Crystal & Space group & Case & measured & Functional & Result \\
\hline
wurtzite zinc(II) sulfide & P6_3mc & at 7.5 GPa & ZnS (P63mc) at ambient pressure: electron mass = 0.28 m_e (experimental value quoted from Madelung's 1992 compilation) & DFT (PBE) & m_e* 0.19 mₑ \\
YAuGe & P6_3mc & - & a = 4.406, c = 7.301 Å (single crystal, 295 K, single-crystal X-ray diffraction) & r2SCAN meta-GGA & a 4.423 Å; c 7.408 Å; theoretical density 9.485 g/cm³; mean nearest-neighbor separation 2.738 Å \\
TiMo2 & I4/mmm & - & - & DFT (PBEsol) & density of states within about 0.2 eV of the Fermi energy 0.763 states/eV per atom; mean Fermi speed 4.996 10⁵ m/s; G_VRH 93.72 GPa; Hill-averaged Young's modulus 244.8 GPa; elastic modulus C11 411.3 GPa; elastic modulus C12 105.8 GPa \\
CaF2-type cobalt disilicide & - & -0.75% [001] uniaxial strain & unstrained CoSi2 (Fm-3m): resistivity = 24 μΩ cm; unstrained CoSi2 (fluorite, Fm-3m): resistivity = 15 μΩ cm (298 K, approximate) & DFT (PBEsol) & lowest optical phonon frequency at Γ (imaginary shown as negative) 337.7 cm^-1; ab-plane electron-phonon resistivity at 300 K 8.966 μΩ cm; phonon contribution to the c-axis resistivity at 300 K 9.185 μΩ cm; e-ph coupling constant 0.376; electronic mean free path ℓ at 300 K 10.86 nm \\
BaGaGeH & P3m1 & - & - & r2SCAN meta-GGA & enthalpy of formation -0.59 eV atom⁻¹ \\
TiNbC2 & P-3m1 & - & - & r2SCAN meta-GGA & room-temperature resistivity 49.5 μΩ cm \\
wurtzite AlN & P63mc & - & band gap = 6.2 eV (wurtzite, 298 K) & GW (G0W0 from PBE) & calculated band gap 5.72 eV \\
hexagonal La2O3 & P-3m1 & - & a = 3.93, c = 6.12 Å (powder X-ray diffraction), density = 6.51 g/cm³ (approximate) & DFT (PBEsol) & a 3.905 Å; c 6.036 Å; theoretical density 6.788 g/cm³; mean nearest-neighbor separation 2.418 Å; shortest La–X distance (X in the first shell) 2.348 Å; longest La–X distance (X = first-shell neighbor) 2.697 Å \\
zinc(II) oxide & F-43m & +2.4% [110] uniaxial strain & unstrained ZnO (zinc blende, F-43m): band gap = 3.27 eV & GW (G0W0 from PBE) & calculated minimum direct band gap 1.734 eV \\
indium(III) nitride & - & - & band gap = 0.7 eV (wurtzite, 298 K, approximate) & r2SCANh & calculated band gap 0.70 eV \\
strontium nitride hydride & R-3m & +1.2% [11-20] uniaxial strain & - & SevenNet-0+D3(BJ) (machine-learned potential) & average volume per atom 19.2 Å^3/atom \\
RbBiS2 & R-3m & - & - & GLLB-SC & directionally averaged hole effective mass (harmonic mean) 0.923 mₑ \\